Simulation summary

| Formula | Space group | System | Theory | Remark | Result | expt. |
|---|---|---|---|---|---|---|
| bare (001) surface of C54-TiSi2 | - | Si atom (bonded to 2 H and 2 Cl, and to Ti and 2 Si of the surface) of intact adsorbed SiH2Cl2, adsorbed at an areal density of 0.64/nm² | r²SCAN+rVV10 | the thin slab distorts; the surface is metastable, as it has a lower form; at best metastable, as a reacted form is lower | shortest Si–H bond length 1.66 Å; longest Si-H bond distance 1.70 Å; d(Si–Cl) 2.11 Å; Si–Ti bond length to the surface 2.57 Å; silicon–silicon bond length to the surface 2.58 Å; z coordinate relative to the highest non-hydrogen atom of the slab without adsorbate 1.9 Å | - |
| non-crystalline Si3N4 with 4.3 NH2 and 4.3 NH groups per square nanometre and MoO2Br grafted onto N by reaction of MoO2Br2 with a surface N-H group (HBr released) | - | reaction MoO2Br* + H2 → MoHOBr(OH)*, supercell area of 1.16 nm² | ωB97M-V//r²SCAN+rVV10 | not checked against measurements; a lower path may exist; its edge-sharing tetrahedra may be unusually reactive; one patch of a glass that a learned potential made; the precursor's own reaction is doubtful; the slab has a lower form | reaction barrier from the adsorbed state 2.12 eV; ΔETS (vs. separated reactants) 2.00 eV | - |
| CHF3 adsorbed on bare α-Al2O3(0001) | - | coverage 0.73 per nm², intact | r²SCAN+rVV10 | - | substrate deformation energy E_def,sub 0.18 eV; ΔE_def of the adsorbate 0.21 eV; interaction energy between the distorted adsorbate and distorted surface -1.23 eV; dispersion component of the adsorption energy from the nonlocal correlation functional -0.19 eV; change in vibrational zero-point energy (ZPE) due to adsorption 0.02 eV; maximum harmonic frequency of the adsorbate 3094 cm^-1 | - |
| gaseous CoCl2(tmeda) | - | name: dichloro(tetramethylethylenediamine)cobalt | ωB97M-V without VV10//ωB97X-D3(BJ) | - | μ 8.50 D | - |
| amorphous In-Ga-Zn oxide (In:Ga:Zn = 2:1:3) | - | O atom (bonded to 1 In, 1 Ga and 1 Zn; 3.57 Å from the defect) at an O vacancy (charge +2; the missing O was bonded to 2 In and 2 Zn; nearest metals Zn at 2.5 Å, Zn at 2.5 Å, In at 2.5 Å, In at 3.0 Å and Zn at 3.1 Å) | DFT-r2SCAN | not checked against measurements; a learned potential made the glass; without the cell's charged background, about 0.2 eV higher per unit of positive charge; with the core hole its sign may differ | initial-state O 1s binding energy relative to the average for oxygen in the defect-free film -0.66 eV; initial-state chemical shift of the O 1s XPS binding energy from the same atom's defect-free value 0.02 eV | - |
| gas-phase dissociative ionization e⁻ + SiH2(NEt2) → SiH2⁺ + NEt2 + 2 e⁻ | - | - | r²SCAN-D4//ωB97X-D3(BJ) | not checked against measurements | thermochemical reaction threshold ΔE(0 K) 11.91 eV | - |
| MgNiGe | Pnma, No. 62 | - | RPBE | - | unit-cell parameter a 6.565 Å; b-axis lattice constant 4.1354 Å; unit-cell edge length c 7.0132 Å | a = 6.474, b = 4.072, c = 6.943 Å (orthorhombic TiNiSi type, 300 K, Pnma setting, X-ray diffraction, on the paper's own axes) |
| HNEt2 adsorbed on a free monolayer of MoS2 | - | coverage 0.72 per nm², intact | rev-vdW-DF2//r²SCAN+rVV10 | not checked against measurements | adsorption energy (negative if bound) -0.44 eV | - |
| SiH3 on H-terminated Si0.5Ge0.5(100)-(2×1), with one H per dimer atom | - | intact molecule, surface coverage 0.82 nm^-2 | r²SCAN+rVV10 | not checked against measurements; one random arrangement of the alloy; at best metastable, as a reacted form is lower in r2SCAN+rVV10; a bond of the surface opens | adsorption energy (negative if bound) -0.92 eV | - |
| Ir | Fm-3m | in compression along [100], other stresses relaxed | DFT-r2SCAN | past the first instability in r2SCAN | stiffness of the softest long-wavelength acoustic mode at 10% compressive strain 104.2 GPa; stiffness of the softest long-wavelength acoustic mode at 12% compressive strain 42.5 GPa | - |
| α-quartz SiO2 | P3221 | Re on Si's site, charge -1, spin 2, about C2 symmetry, nucleus: O with 2 Si at 1.60 to 1.62 Å, 4.04 Å from the atom with the most spin, mean of 2 alike | DD-PBE0 on HSE06 geometries | the ground state is unsure | ¹⁷O Fermi contact term -0.72 MHz; oxygen-17 anisotropic hyperfine constant b, defined by A∥ = a + 2b -0.22 MHz; ¹⁷O quadrupole coupling constant -5.34 MHz; spin density integrated over the atom's Voronoi cell 0.003 electrons | - |
| aqueous cleavage of the In-O bond of In(OH)2(H2O)-OSn(OH)3 (a cluster model of an oxide of In, Ga, Zn or Sn, such as IGZO or ITO) by F⁻ | - | extra explicit waters: 3, etchant: 1 M, path: new group binds to the metal first | PBE0-D3(BJ)/SMD//B3LYP-D4 | this method missed its lab check; includes the metal's uptake of water; the metal may hold too few waters; forms with a further bridge, which can be much lower, were left out | ΔGRC relative to isolated reactants (T = 25 °C) -68.1 kJ/mol; ΔG_TS1 relative to the sum of the isolated reactants (In–F bond making, T = 25 °C) -47.7 kJ/mol; free energy at 25 °C of the intermediate with the bond unbroken and a new non-aqua ligand on the metal centre, relative to the isolated reactants -80.4 kJ/mol; relative free energy of TS2 at 25 °C (In-O cleavage, separated reactants taken as zero) -45.4 kJ/mol; ΔG of the product complex vs. separated reactants (25 °C) -60.9 kJ/mol | - |